First-principles data

HSE06@PBE run on PbZnSeTe (R3m) finished: computed direct band gap = 1.929 eV
PBE run on B-type Sc2O3 (C2/m) finished: computed direct band gap = 3.860 eV [measured: Sc2O3 (Ia-3): band gap 6.3 eV]
PBE+U run on strontium copper manganese oxide (SrCu3Mn4O12) (Im-3) finished: lattice parameter a = 7.448 Å [measured: a = 7.336 Å (CaCu3Mn4O12 type)]
PBE+U run on NaAsVO4 (R-3) finished: magnetic moment = 0.00 μB per atom
PBE run on strontium calcium ruthenium oxide (SrCaRu2O6) (Imm2) finished: near-Fermi-level density of states (DOS, window half-width ≈ 0.2 eV) = 0.625 states/eV per atom, spin polarisation of the electronic states near the Fermi level = -9.77 %, highest spin moment of any atom = 1.018 Bohr magnetons
LDA run on ReSSe (P-6m2) (remark: doubtful: it includes the strain energy of another functional's geometry) finished: ΔE_f = -0.29 eV atom⁻¹
PBEsol run on hafnium zirconium nitride (HfZrN2) (P4/mmm) finished: lattice parameter a = 3.200 Å, c lattice constant = 4.531 Å, calculated density = 10.66 g/cm3, average nearest-neighbor distance ⟨d_NN⟩ = 2.263 Å
PBE run on Fe-Co-Ni compound Fe8Co7Ni (P4/mmm), under 9 GPa pressure finished: cell volume per atom = 11.0 Å³ per atom
rVV10 run on Ni-Cu-Al compound Ni3CuAl4 (R-3m) finished: cell volume per atom = 12.5 Å³ per atom
SevenNet-0 (machine-learned potential) run on strontium hafnium ruthenium oxide (Sr2HfRuO6) (P4/mmm) finished: frequency of the lowest Γ-point optical mode (negative values denote imaginary frequencies) = -137.6 1/cm
r²SCAN run on lutetium scandium indium nitride (LuScIn2N4) (Cm) finished: calculated density = 8.328 g/cm3, average nearest-neighbor distance ⟨d_NN⟩ = 2.294 Å, lattice parameter a = 10.91 Å, b lattice parameter = 3.301 Å, c lattice constant = 5.672 Å, ∠(a, c) of the conventional cell = 99.36 °
revPBE run on ScSnSe2I (I-4m2), uniaxial [001] strain of +2% finished: energy difference ΔE with respect to the unstrained lattice = 2.162 meV atom⁻¹, stress along the uniaxial loading direction (positive for tension) = 0.996 GPa